Calculated properties

PBEsol gives rhombohedral KNa2Au3P2 (R-3m) ([1-100]–[0001] shear strain: +4.5%) a lowest Γ-point phonon frequency excluding acoustic modes (imaginary reported as negative) of 34.94 1/cm. r²SCAN+rVV10 predicts that monoclinic SnTi2Te6 (C2/m) has a D_calc of 6.031 g/cm³, an average nearest-neighbor distance ⟨dNN⟩ of 2.785 angstrom, a cell parameter a of 13.73 angstrom, a b-axis lattice constant of 3.855 angstrom, a cell length c of 11.47 angstrom and an angle between the a and c axes of the conventional cell of 117.3 °. PET-OMat-S+D3(BJ) (machine-learned potential) predicts that monoclinic HfZrS3Se (Pm) has a Voigt–Reuss–Hill shear modulus of 25.52 GPa, a VRH-averaged elastic modulus E of 62.13 GPa and a VRH Poisson's ratio of 0.217. PBEsol gives BaBi (P-6m2) a Voigt–Reuss–Hill shear modulus of 13.51 GPa, a VRH-averaged elastic modulus E of 34.93 GPa, a c11 of 44.66 GPa, a c12 of 27.36 GPa, a c13 of 13.90 GPa and a c33 of 53.57 GPa. HSEsol gives Ba2Mg3Al (R-3m) a volume per atom of 30.8 A^3/atom. In the lab, Ba2Mg3Al (P63/mmc) shows a volume of 29.41 Å³/atom (293 K, diffraction). PBEsol predicts that CsRb2As (Fm-3m) (remark: doubtful) has an average high-frequency dielectric constant of 7.912 and a n_avg (long-wavelength limit, mean over directions) of 2.813. HSE06 predicts that tetragonal Nb2Pt (I4/mcm) (+1.6% biaxial (001) strain at constant perpendicular cell length) has a theoretical VBM–CBM gap of 0.00 eV. As measured, unstrained Nb2Pt (P42/mnm) has a band gap of 0 eV (a metal, no gap). HSE06+D3 gives trigonal TiZr3SSe7 (P3m1) ((0001) plane strained biaxially by +1%) a lattice strain perpendicular to the (0001) planes of -0.338 %. LDA predicts that tetragonal BeMgZn2S4 (P-42m) has a volume per atom of 18.0 A^3/atom. HSE06 predicts that monoclinic InGaBAlP4 (Pm) has a lowest Γ-point phonon frequency excluding acoustic modes (imaginary reported as negative) of 68.33 1/cm. LC-ωPBE gives cubic LiAlC (F-43m) a theoretical direct gap Eg,dir of 9.444 eV. r2SCAN predicts that ScZr3 (P4/mmm) has an E_form of 0.05 eV per atom. rigid-ion Morse (force field) gives tetragonal ordered Sn0.5Ge0.5O2 (P-421m) a volume per atom of 10.6 A^3/atom. PBEsol gives triclinic ordered GaSe0.75S1.25 (P1) (+2.4% biaxial (001) strain at constant perpendicular cell length) (remark: without LO-TO splitting) an ω_max(Γ) of 377 1/cm. LDA (VWN) gives cubic ZrPtGe (F-43m) a conduction-band effective mass of 1.12 m_0. r2SCAN gives tetragonal BaEu4Sc (P4/mmm) a volume per atom of 43.2 A^3/atom.